Simulation summary

Al₃Ti₄Si₅ (0 0 1) surface in No. 38, differently terminated | DFT (r2SCAN) | surface energy 1.65 J/m²
BeCdSe₂ in No. 9 | HSE06 with spin-orbit coupling where it matters, averaged at 300 K, over all directions | average effective mass of holes with the HSE06 hybrid functional 0.73 m_0
Zr5Si4 in Pnma | DFT (r2SCAN) | ΔE_f -0.94 eV/atom; vs lab value: Zr5Si4 (P41212): formation enthalpy -195.3 kcal/mol (298 K)
AlTa₂Ti₂C₃ MAX phase, partner: Ag(111), face: (0 0 1) | DFT (r2SCAN) | adhesion work on the Ag(111) surface (r2SCAN meta-GGA) 3.12 J/m²
Ba2BiRhO5 in Ima2 | r2SCAN+rVV10 | calculated VBM–CBM gap 0.00 eV
InYS₂ in No. 194, neutral S vacancy | r2SCAN+rVV10 | net magnetic moment of the vacancy supercell relative to the pristine supercell 0.00 μB
Ni₉Mg₂Th in No. 166 | DFT (r2SCAN) | K_0 151 GPa
Mg2HgTe3 in Cmc21, (310) surface | r2SCAN+rVV10 | surface energy 0.35 J/m²
RhLa₃C₄ (2 0 -1) surface in No. 12 | r2SCAN+rVV10 | surface energy 1.17 J/m²
Cu₃RhH (0001) surface in No. 156 | DFT (r2SCAN) (remark: on the RhCu3 side of (0001), C next to Rh, H to Cu and Rh) | r2SCAN energy of CH₄ fragments coadsorbed on neighboring sites 0.17 eV
monoclinic dibarium titanate | r2SCAN+U | average volume per atom 17.8 Å3/atom; vs lab value: volume 17.61 Å³/atom (diffraction)
Sc2Co3Ga in P63/mmc, (0001) surface | DFT (r2SCAN) | surface energy 1.84 J/m²
Bi₇YLa₇IO₃₂ in No. 1 | DFT (r2SCAN) | K_0 118 GPa
CdLi₂SiSe₄ in No. 31 | r2SCAN+rVV10 | shear elastic modulus 15 GPa | E 40 GPa
W₂HoTlO₈ (2 2 -1) surface in No. 15 | DFT (r2SCAN) | surface energy 0.70 J/m²
Ta2ReC2 in I4/mmm | DFT (PBEsol) | net spin moment 0.00 μB per atom
Nb₈Si₁₁As₅ in No. 99 | DFT (r2SCAN) | net spin moment 0.00 μB per atom
cotunnite strontium difluoride | hybrid DFT (HSE06) | calculated VBM–CBM gap 9.42 eV
V₁₁Se₁₆ (1 0 0) surface in No. 2 | DFT (PBEsol) | surface energy 0.38 J/m²
Ta₃Tl₃O₁₀ in No. 141 | DFT (r2SCAN) | shear elastic modulus 86 GPa | E 217 GPa
InZr3N2 in P63/mmc | DFT (r2SCAN) | average volume per atom 15.6 Å3/atom
Ti₆Ba₄O₁₃N in No. 42 | DFT (r2SCAN) | average volume per atom 12.8 Å3/atom
Mo₇Nb (1 1 2) surface in No. 123 | DFT (r2SCAN) | surface energy 2.99 J/m²
InPt in No. 194 | DFT (r2SCAN) | K_0 130 GPa